barium disilicide (BaSi2) (P6/mmm) / DFT-PBEsol / a-axis length: 4.089 Å / c-axis length: 4.998 Å [experiment: a = 4.39, c = 4.83 Å (diffraction)]
Ir3Ni (I4/mmm), (100) surface, 3.7 Å film / DFT-HSE06 / N(E) within ~0.2 eV of E_F: 1.083 states/eV per atom
Ba2In2O5 (Pmm2) / r²SCAN+D4 / calculated maximum gap around the Fermi energy: 0.905 eV / calculated occupied-unoccupied gap: 0.905 eV [experiment: Ba2In2O5 (Ima2): optical gap = 2.94 eV (at an unstated temperature, by diffuse reflectance spectroscopy, on a polycrystal)]
(001) Al8Cu2Co surface (C2/m), 9.9 Å thick / HSEsol / calculated energy gap: 0.0 eV